DFT results

formula; space group; case; observed; functional; remark; result
Rh3Mn2Ge; P-3m1; P = 6 GPa; -; DFT (PBEsol); -; "transverse wave speed c_T in a polycrystalline solid 3.175 km/s; θ_D from elastic constants 448.6 K"
NiCo3Pt; R3m; uniaxial strain ε = +1.5% along [010]; -; HSEsol; -; theoretical band gap E_g 0.00 eV
Ca2Pd4As3Sb; P-4m2; on the lattice of Ba2Pd4As3Sb; -; r²SCAN+SOC; -; density of electronic states g(E) within roughly 0.2 eV on either side of the Fermi level 0.490 states/eV per atom
Lu4Sb2BiAs; R3m; R3m ordering, 20% unlike pairs; -; PET-OMAD-S (machine-learned potential); doubtful: it relaxed to a cell whose proportions differ from the given one's by over 8%; ΔE relative to the R-3m ordered structure (40% unlike pairs) -1.020 meV/atom
NbGe2; I4/mmm; -; -; vdW-DF2; -; average volume per atom 18.2 Å^3/atom
Zn2GaAl; Pmma; -; -; DFT (PBEsol); -; "a-axis lattice constant 3.970 Å; lattice constant b 3.968 Å; c-axis lattice parameter 7.814 Å; theoretical density 6.138 g/cm3; average nearest-neighbor distance ⟨d_NN⟩ 2.724 Å"
Ba2UAu2S5; C2/m; -; -; DFT (PBEsol); -; total magnetic moment per atom 0.20 μB/atom
Al2W3Ta2; R-3m; -; -; DFT (PBEsol); without LO-TO splitting; highest optical phonon frequency at Γ 327 cm⁻¹
CoMn3Ta2; R-3m; -; -; SCAN; -; theoretical band gap E_g 0.00 eV
ZrS3; P21/m; [001], [010] shear strain component = +2.25%; unstrained ZrS3 (P21/m): hole mass 0.87 m_e (along b, nano-ARPES); r2SCAN meta-GGA; -; hole effective mass (harmonic mean over directions) 0.735 m_0
Nb5MnAu4; P4/mmm; -; -; PET-OMat-S (machine-learned potential); -; "C44 57.35 GPa; Hill-averaged Poisson ratio 0.370; isotropic aggregate V_P 4.403 km/s; transverse wave speed c_T in a polycrystalline solid 2.002 km/s; θ_D from elastic constants 260.5 K"
WNbSi2C4; P3m1; -; -; SCAN; doubtful: it includes the strain energy of another functional's geometry; heat of formation 0.10 eV/atom